{"formula": "(010) orthorhombic BiGaS3 surface", "sg": "Ama2", "xc": "r2SCAN+rVV10", "electron affinity (semilocal DFT) [eV]": 4.54, "semilocal ionisation potential IP = E_vac − E_V [eV]": 6.49}
{"formula": "tetragonal CALYO (CaYAlO4)", "sg": "I4mm", "xc": "DFT-r2SCAN", "STH binding energy [eV]": 0.39, "depth of the in-gap state of the self-trapped hole [eV]": 1.79}
{"formula": "triclinic Na2SiTeO6", "sg": "P-1", "case": "gap: HSE06", "xc": "the Bethe-Salpeter equation (on r2SCAN's bands)", "BSE-calculated electron–hole binding energy of the lowest-lying spin-singlet exciton [eV]": 0.856, "energy separation from S_1 to the first bright excitonic state [meV]": 207, "total oscillator strength per unit volume of the lowest-energy bright exciton [per nm³]": 0.15, "oscillator strength of the first bright exciton along its strongest polarization direction [per nm³]": 0.4, "exciton singlet–triplet splitting [meV]": 271.5}
{"formula": "Mo3Al8", "sg": "C2/m", "case": "interstitial H", "xc": "DFT-r2SCAN", "binding energy (BE) of one additional H atom [eV]": -0.33, "relaxation volume Ω_rel of an interstitial hydrogen atom [Å^3]": 2.1, "M_tot(host cell + one H atom) − M_tot(host cell) [Bohr magnetons]": 0.00}
{"formula": "Si(O)–NH–Si dimer terminated with chlorine at both ends under +1% strain", "xc": "VASP (PBE, half hole)", "Si 2p XPS shift of the right-hand atom [eV]": 1.41}
{"formula": "orthorhombic Cs2CdP2O7", "sg": "Pnma", "xc": "DFT-HSE06", "atomic volume [Å³/atom]": 19.3}
{"formula": "B-doped GeSi (50% Si, [B] = 10^19.2 cm⁻³) grown at 900 °C", "xc": "HSE (25% exact exchange in Si, 33% in Ge) defect energies in mass action", "log10 of the free hole concentration p in cm⁻³": 19.20, "supersaturation of the dopant [eV]": 0.215}
{"formula": "tetragonal YAgTe2", "sg": "P-421m", "xc": "r2SCAN+rVV10", "atomic volume [Å³/atom]": 29.4}
{"formula": "monoclinic Tl2PtI6", "sg": "P21/c", "xc": "r2SCAN+rVV10", "E_form [eV per atom]": -0.45}
{"formula": "NbOCl2F", "sg": "Cmcm", "xc": "G₀W₀@r2SCAN", "bandgap calculated with G0W0 [eV]": 3.62}
{"formula": "B1 calcia", "xc": "r2SCAN+rVV10", "atomic volume [Å³/atom]": 13.7, "experiment": "volume 13.92 Å³/atom (300 K, diffraction)"}
{"formula": "tetragonal ThUNi2Sn2", "sg": "P-4m2", "xc": "DFT-r2SCAN", "magnetic moment per atom [μB per atom]": 0.00}